Computed values

WTa₅Cr₂N₈ (C2/m)
functional: PBEsol
D_calc: 13.66 g/cm3
nearest-neighbor distance averaged over all atoms: 2.142 Å
lattice constant a: 9.802 Å
lattice constant b: 5.732 Å
cell parameter along the c axis: 5.647 Å
∠(a, c) of the conventional cell: 90.06 °

cubic perovskite magnesium titanium trioxide
functional: HSE06
computed energy band gap: 3.0 eV
experiment: MgTiO3 (geikielite, R-3): band gap 3.7 eV

ZrTaC2 (R-3m)
functional: PBE
computed energy band gap: 0.0 eV

cubic caesium hexafluoroaluminate (Fm3̄m), +0.5% uniaxial strain along [110]
functional: PBEsol
computed energy band gap: 6.5 eV

half-Heusler HfPdSn
functional: PET-MAD-S 1.6 (machine-learned potential)
V/N: 21 Å³/atom
experiment: volume 20.83 Å³/atom (diffraction)

Sn₂CGe (P4̄m2)
functional: MACE-MPA-0 (machine-learned potential)
formation enthalpy: 0.5 eV atom⁻¹

Cu₂CdSnO₄ (P3̄m1), +1.5% biaxial strain in the (0001) plane, other dimensions held
functional: HSE06
computed energy band gap: 0.0 eV

ZrTi₂Si₂Ge (Cmmm)
functional: PBE
density of electronic states g(E) within roughly 0.2 eV on either side of the Fermi level: 0.570 states/eV per atom

CdHgAsCl (P3m1)
functional: PBE+D3(BJ)
lattice constant a: 4.471 Å
cell parameter along the c axis: 6.917 Å
D_calc: 5.871 g/cm3
nearest-neighbor distance averaged over all atoms: 2.632 Å

PbZnTe₂ (R3̄m)
functional: PBEsol
softest optical mode frequency at q = 0 (negative if unstable): 18.35 cm^-1

Pb3SO6, sheet
functional: PBEsol
lattice constant a: 5.762 Å
lattice constant b: 7.105 Å
nearest-neighbor distance averaged over all atoms: 1.890 Å
separation of the outermost nuclei along the surface normal: 6.495 Å

Ba2InTaO6 (Fm-3m)
functional: r2SCAN
V/N: 14 Å³/atom

Ag3In3Sn2 (Pmm2), at 4 GPa
functional: PBE
lattice constant a: 4.541 Å
lattice constant b: 6.154 Å
cell parameter along the c axis: 6.413 Å
D_calc: 8.391 g/cm3
nearest-neighbor distance averaged over all atoms: 2.922 Å

LiNa₂CuSe₂ (P6̄m2)
functional: LDA
remark: doubtful: it includes the strain energy of another functional's geometry
formation enthalpy: -0.9 eV atom⁻¹

LuNi₂B₂C (lutetium nickel borocarbide) (I4/mmm)
functional: WC
density of electronic states g(E) within roughly 0.2 eV on either side of the Fermi level: 0.508 states/eV per atom

MnFePtNi₉ (P4mm)
functional: PBEsol
lattice constant a: 3.535 Å
cell parameter along the c axis: 10.61 Å
D_calc: 10.45 g/cm3
nearest-neighbor distance averaged over all atoms: 2.471 Å
smallest first-neighbour distance of iron: 2.453 Å
maximum first-shell bond length around iron: 2.500 Å